Simulation summary

We ran r²SCAN+rVV10 on SrAu2GaAl in I-4m2 (remark: doubtful: it includes the strain energy of another functional's geometry) and found that its formation energy is -0.65 eV per atom.

We ran r²SCAN on Cd4SSe2Te in P4/mmm, No. 123 (at 3 GPa) and found that its lattice constant a is 4.020 Å, its lattice constant c is 11.30 Å, its density is 6.980 g/cm³, its mean distance to the nearest neighbour is 2.722 Å, its shortest distance from Te to its first shell of neighbours is 2.843 Å and its longest distance from Te to its first shell of neighbours is 3.019 Å.

We ran r²SCAN+D3(BJ) on chlorogermane (GeH3Cl) in Cmc2_1, No. 36 (at 2 GPa) and found that its lowest optical phonon at the zone centre (negative if imaginary) is 57.67 cm⁻¹.

When Ca5Ga2As4 in Cmce, No. 64 is calculated with HSE06 (remark: doubtful), the theoretical smallest direct gap is 0.302 eV.

We ran PBEsol on uranium diantimonide (USb2) in P4/nmm, No. 129 and found that its lattice constant a is 4.250 Å, its lattice constant c is 8.506 Å, its density is 10.41 g/cm³, its mean distance to the nearest neighbour is 3.048 Å, its shortest distance from Sb to its first shell of neighbours is 3.005 Å and its longest distance from Sb to its first shell of neighbours is 3.203 Å. In the lab, it shows a = 4.29, c = 8.76 Å (tetragonal anti-Cu2Sb type, 300 K, powder X-ray diffraction) and a density of 10.04 g/cm³ (tetragonal).

We ran PET-OMat-S (machine-learned potential) on TaW2Al in Fm-3m, No. 225 (remark: without LO-TO splitting) and found that its highest zone-center phonon is 298 cm⁻¹.

We ran r²SCAN on Au3Sb2 in Ibam, No. 72 and found that its density of states within about 0.2 eV of the Fermi level is 0.394 states/eV per atom.

When ZrSn3TeS7 in Pm, No. 6 is calculated with MS-PBEl (remark: doubtful: it includes the strain energy of another functional's geometry), the formation energy is -0.57 eV per atom.

We ran MACE-MPA-0 (machine-learned potential) on LiAu5 in P2/m, No. 10 (remark: without LO-TO splitting) and found that its highest zone-center phonon is 277 cm⁻¹.

We ran r²SCAN on Y6PdIn2 in P-62m (+1.2% shear strain between [1-100] and [11-20]) and found that its mean distance to the nearest neighbour is 3.112 Å, its shortest distance from Pd to its first shell of neighbours is 2.884 Å and its longest distance from Pd to its first shell of neighbours is 2.896 Å.

We ran r²SCAN on OsTlI6 in R-3m, No. 166 (remark: doubtful: it includes the strain energy of another functional's geometry) and found that its formation energy is -0.25 eV per atom.

When Ti3C2 in R-3m (at 5 GPa) is calculated with PET-MAD-S 1.6 (machine-learned potential), the volume is 11.8 Å³ per atom.

When Ca2HgC3N6 in C2/m, No. 12 is calculated with DD-r²SCANH, the theoretical smallest direct gap is 3.750 eV.

We ran r²SCAN on Nb3Co2NiSi3 in P3m1 (+2% uniaxial strain along [0001], other dimensions held) and found that its mean distance to the nearest neighbour is 2.406 Å, its shortest distance from Co to its first shell of neighbours is 2.372 Å and its longest distance from Co to its first shell of neighbours is 3.006 Å.

When TiNbGa2As2 in P4mm, No. 99 is calculated with r²SCAN, the density of states within about 0.2 eV of the Fermi level is 0.458 states/eV per atom, the shear modulus (Hill average) is 64.58 GPa, the Young's modulus (Hill average) is 165.1 GPa, the elastic constant C11 is 217.9 GPa, the elastic constant C12 is 104.1 GPa and the elastic constant C13 is 65.89 GPa.

We ran HSE06 on SrCuMnGe2 in I-4m2, No. 119 (+1% uniaxial strain along [001]) (remark: doubtful) and found that its energy relative to the unstrained cell is 0.626 meV/atom and its uniaxial stress, positive in tension is 0.867 GPa.

When NiCoPd3Al in P-6m2 (on the lattice of NiAuPd3Al) is calculated with r²SCAN, the magnetic moment is 0.47 μB per atom.

When tetragonal calcium titanate in I4/mcm, No. 140 (+1.5% uniaxial strain along [110]) is calculated with rigid-ion Morse (force field) (remark: without LO-TO splitting), the highest zone-center phonon is 894 cm⁻¹.

We ran rVV10 on C29H23OP in Cc, No. 9 (at 0.5 GPa) and found that its lowest optical phonon at the zone centre (negative if imaginary) is 33.52 cm⁻¹.

When Mg4IrCu3 in P4/mmm, No. 123 is calculated with r²SCAN-L, the density of states within about 0.2 eV of the Fermi level is 0.402 states/eV per atom.

We ran WC on CaCoGe in P4/nmm, No. 129 (at 6 GPa) and found that its density of states within about 0.2 eV of the Fermi level is 0.681 states/eV per atom.

We ran sX-LDA on Lu2NBi in P4/nmm, No. 129 and found that its theoretical band gap is 0.00 eV.

We ran PET-OMat-S (machine-learned potential) on Li3ReH6 in Fm-3m, No. 225 and found that its lowest optical phonon at the zone centre (negative if imaginary) is -417.6 cm⁻¹.

When YZn2AlGa in P222_1, No. 17 is calculated with PBEsol, the density of states within about 0.4 eV of the Fermi level is 0.245 states/eV per atom and the energy relative to the Pma2 order is -0.889 meV/atom.